crystal  space group  system  lab value  method  remark  result
VWSi4  Cmmm, No. 65  -0.5% strain applied along the [100] axis  -  PET-OMAD-S (machine-learned potential)  -  strain energy E_s 0.402 meV atom⁻¹; uniaxial stress (tension positive) -1.993 GPa
CdZnTe2  P3m1, No. 156  biaxial ε_∥ = +0.75%, (0001) plane  -  PBE  -  lowest zone-center optical phonon frequency (negative if imaginary) 32.86 1/cm
WMo3Se3S3Te2  Pm, No. 6  -  -  PBE+D3(BJ)  -  shortest center-to-vertex distance in the Mo coordination polyhedron 2.400 angstrom; longest Mo bond length in the first coordination shell 2.713 angstrom
CoNiAl2  P4/mmm, No. 123  biaxial ε_∥ = +3%, (001) plane  -  LDA  doubtful: the smearing may have much effect on the result  magnetic moment 0.04 μB per atom
CeRu2Si2  I4/mmm  -2% biaxial strain in the (100) plane  unstrained CeRu2Si2 (I4/mmm): volume 17.15 Å³/atom (diffraction)  PBEsol  -  average volume per atom 16.2 Å³/atom
ScInN2  C2/m, No. 12  +1.2% strain applied along the [001] axis  -  PBE  -  longest Sc bond length in the first coordination shell 2.331 angstrom; average lateral strain -0.283 %
Hg4Se3Te  P3m1  -  -  LDA  without LO-TO splitting  highest-frequency Γ mode without LO–TO splitting 182 1/cm
Al3P2As  Imm2, No. 44  -  -  PET-OMat-S (machine-learned potential)  -  lowest zone-center optical phonon frequency (negative if imaginary) 108.3 1/cm
In2GaSb3  Cc, No. 9  biaxial ε_∥ = +0.5%, (010) plane  -  PBE  -  calculated band gap 0.00 eV
DyHf2Zr  Pmm2, No. 25  shear strain of +4.5% between the [010] and [100] directions  -  PBEsol  -  average nearest-neighbor distance ⟨d_NN⟩ 3.112 angstrom; shortest center-to-vertex distance in the Dy coordination polyhedron 3.144 angstrom; longest Dy bond length in the first coordination shell 3.259 angstrom
PdNi3Pt2Si2  Pm, No. 6  -  -  PBE  doubtful: it includes the strain energy of another functional's geometry  E_form -0.45 eV per atom
BaCaNb2O6  Fm-3m  -  -  PBEsol  -  calculated band gap 0.00 eV
Zn4GeSiO8  I-4, No. 82  +2% strain applied along the [110] axis  -  PBEsol+D3  -  calculated min. direct gap 2.279 eV
Ta2NbN3  P-6m2, No. 187  -  -  PBEsol  doubtful: it includes the strain energy of another functional's geometry  E_form -1.57 eV per atom
cubic aluminum phosphide  -  biaxial ε_∥ = +2.25%, (001) plane  -  PBE  -  average volume per atom 21.3 Å³/atom
AgCu2Al  R3m, No. 160  -  -  MACE-MPA-0 (machine-learned potential)  -  average volume per atom 14.5 Å³/atom
SnAsSe3  -  sheet, +4.8% in-plane uniaxial strain perpendicular to the shortest lattice vector  -  HSE03  -  calculated min. direct gap 1.227 eV
HgBe3S4  P3m1  -  -  SevenNet-0 (machine-learned potential)  -  c44 27.01 GPa; Hill-averaged Poisson ratio 0.296; polycrystalline longitudinal elastic wave velocity v_l 5.047 km/s; isotropic aggregate V_S 2.717 km/s; Debye temperature Θ_D from the average sound velocity 351.2 K
CoNiIn  P3m1  +3% biaxial strain in the (0001) plane, other dimensions held  -  PBEsol  -  magnetic moment 0.42 μB per atom
MnSiO3  R-3  on the lattice of MnGeO3  -  PBEsol  -  magnetic moment 0.00 μB per atom
Pt4GeSi  P-6m2, No. 187  at 2.5 GPa  -  AM05  -  D(E) averaged from about 0.2 eV below to about 0.2 eV above E_F 0.482 states/eV per atom
NbCu  P4/mmm, No. 123  -  -  PBEsol  without LO-TO splitting  highest-frequency Γ mode without LO–TO splitting 237 1/cm
anatase titanium dioxide  -  biaxial ε_∥ = +1%, (110) plane  unstrained TiO2 (anatase, I41/amd): band gap 3.2 eV  PBE0  -  calculated band gap 4.33 eV
Li2HgSn  F-43m, No. 216  -  -  PBEsol  -  K_0 44 GPa